Simulation summary

| Crystal | Space group | Case | Method | Result | experimental value |
|---|---|---|---|---|---|
| WTiC | R3m | - | PBEsol | in-plane ρ$_0$ × λ (⊥ c) 13.44 10⁻¹⁶ Ω m²; ρ × λ parallel to the c axis 12.68 10⁻¹⁶ Ω m² | - |
| CaCO$_3$ | Pnma | - | PBE | formation enthalpy -2.29 eV atom⁻¹ | formation enthalpy -1207 kJ/mol, or -2.502 eV/atom (BaCO3 type, 298 K) |
| Gd$_3$PbVO$_8$ | Cmcm | - | PBE+U | maximum local spin moment 6.840 Bohr magnetons | - |
| LaScTa2O8 | Cm | -2% uniaxial strain along [100] | PBEsol | strain energy per atom 2.084 meV per atom; uniaxial normal stress (compression negative) -2.310 GPa | - |
| hexagonal diamond (C) | - | +1.6% biaxial strain in the (0001) plane, other dimensions held | GW (G0W0@PBE) | calculated band gap 4.67 eV | unstrained C (diamond, Fd-3m): band gap 5.33 eV (298 K) |
| Sr2SnTiO6 | P4/mmm | - | PBE | calculated direct band gap 2.266 eV | - |
| chalcopyrite ZnGeP2 | I-42d | +1.5% uniaxial strain along [001] | optB88-vdW | average volume per atom 20.9 Å³/atom | unstrained ZnGeP2 (I-42d): volume 20.05 Å³/atom (diffraction) |
| EuYbMg$_4$Bi$_4$ | C2/m | - | SevenNet-0 (machine-learned potential) | G$_{Hill}$ 10.14 GPa; VRH Young's modulus 27.36 GPa | - |
| GeSe | - | 2D slab, +3% biaxial strain in its plane | HSE06 | IP 5.27 eV | - |
| TiMoN$_2$ | P$\bar{6}$m2 | - | TPSS | average volume per atom 11.5 Å³/atom | - |
| CoPtNi$_2$ | R$\bar{3}$m | - | PBEsol | net magnetic moment μ 0.84 μ_B/atom | - |
| WNi | P4/mmm | -3.6% biaxial strain in the (001) plane, other dimensions held | PBE | lowest zone-center optical phonon frequency (negative if imaginary) 199.2 cm⁻¹ | - |